| formula | symmetry | system | functional | result | expt. |
|---|---|---|---|---|---|
| Ga3Al2As5 | R3m | neutral Al vacancy (site 2 of 2), 40-atom cell, from the pure elements | SevenNet-l3i5 (machine-learned potential) | formation enthalpy 2.47 eV | - |
| ordered K₀.₅Rb₀.₅Au | Fm-3m | (110) surface, 5.8 Å thick | DFT-HSE06 | theoretical band gap E_g 1.33 eV | - |
| WC-type tantalum nitride | - | - | DFT-PBE | unit-cell parameter a 2.950 Å; length of lattice vector c 2.898 Å; theoretical density 14.82 g/cm3; average nearest-neighbor distance 2.236 Å; average distance from Ta to its 6 nearest neighbors 2.236 Å | a = 2.938, c = 2.883 Å (diffraction); TaN (phase not stated): density = 13.7 g/cm³ (bulk) |
| selenium | P3₁21 | point defect Sb_Se, 1 in every 27 substituted | DFT-PBEsol | unit-cell parameter a 4.033 Å; length of lattice vector c 5.131 Å; ⟨d⟩ from the doped site to its 2 NNs 2.657 Å; per-atom volume change ΔV/V_0 -0.193 % | - |